Simulation summary

At the optB88-vdW level, Ta in Pm-3n shows a calculated band gap of 0.00 eV. Experimentally, Ta (Im-3m) has a band gap of 0 eV (a metal, no gap).